DFT results

| crystal | symmetry | case | measured | functional | average volume per atom [Å3/atom] |
|---|---|---|---|---|---|
| RuPtO4 | Cmmm, no. 65 | at 6 GPa | - | GGA-PBEsol | 10.3 |
| 2H beta-gallium selenide | - | at 1 GPa | GaSe (P63/mmc) at ambient pressure: volume 24.24 Å³/atom (diffraction) | rev-vdW-DF2 | 24.2 |
| BaAuSi | P-6m2 | - | - | GGA-PBEsol | 26.3 |
| cesium cyanide (CsCN) | Pmmn, no. 59 | - | - | revPBE0 | 33.7 |
| titanium ditelluride (TiTe2) | Pbcn, no. 60 | - | TiTe2 (P-3m1): volume 26.76 Å³/atom (diffraction) | GGA-PBEsol | 26.0 |
| Mo3PdSe8 | R-3 | - | - | HSE | 20.0 |
| HgLaScCd | F-43m, no. 216 | - | - | PET-OMat-S (machine-learned potential) | 26.6 |
| FrCs3Br4 | Cmmm | - | - | r2SCAN+D3(BJ)+SOC | 48.5 |
| SrSnWO6 | P312 | - | - | GGA-PBEsol | 14.4 |
| Mg2Al2Te4Se | P-3m1, no. 164 | +1% uniaxial strain along [1-100] | - | r2SCAN+rVV10 | 28.6 |
| InGaP2 | P-4m2, no. 115 | 2 + 2 superlattice | - | r²SCAN | 22.9 |
| MoP | P-6m2 | - | volume 14.35 Å³/atom (diffraction) | HISS | 13.9 |